SnSi5 in P3m1, #156 | LDA | heat of formation 0.1 eV/atom
FeCu in R-3m, #166 | PET-OMat-S (machine-learned potential) | heat of formation 0.2 eV/atom [measured: FeCu (alloy, Fm-3m): formation enthalpy = 25.99 kJ/mol (DSC heat of decomposition into Fe and Cu)]
GeSi13 in R3m, #160 | PBEsol (remark: doubtful: it includes the strain energy of another functional's geometry) | heat of formation 0.0 eV/atom
Sn3SeTe2 in P-3m1, #164 | PBE (remark: doubtful: it includes the strain energy of another functional's geometry) | heat of formation -0.3 eV/atom
ZrVO4 in Pmc21 | r2SCAN (remark: doubtful: it includes the strain energy of another functional's geometry) | heat of formation -3.0 eV/atom
rock-salt GaN in Fm-3m | LDA | heat of formation -0.6 eV/atom [measured: GaN (P63mc): formation enthalpy = -130 kJ/mol (a quantity whose measured values have been debated)]
Li13Ge5 in P-3m1, #164 | r2SCAN+SOC (remark: doubtful: it includes the strain energy of another functional's geometry) | heat of formation -0.4 eV/atom
LaLuGa2O6 in P4/mmm | SevenNet-0 (machine-learned potential) | heat of formation -2.5 eV/atom
cubic PbZrO3, started as Pm-3m | PBEsol | heat of formation -2.5 eV/atom
anti-Ruddlesden-Popper Ca4Sb2O in I4/mmm | PBE | heat of formation -1.7 eV/atom
Ge4SSe2Te in Pmm2 | PBE (remark: doubtful: it includes the strain energy of another functional's geometry) | heat of formation -0.1 eV/atom
wurtzite GaSb in P63mc | PBEsol | heat of formation -0.1 eV/atom [measured: GaSb (F-43m): formation enthalpy = -41.9 kJ/mol]
In2AlP2As in P-3m1, #164 | LDA | heat of formation -0.1 eV/atom
ScY2InO6 in R3, #146 | BLYP (remark: doubtful: it includes the strain energy of another functional's geometry) | heat of formation -3.1 eV/atom
PNbSe4 in Cmmm, #65 | PET-OMat-S (machine-learned potential) | heat of formation -0.2 eV/atom
Ba2SrTi3O9 in P4/mmm, #123 | PBEsol | heat of formation -3.3 eV/atom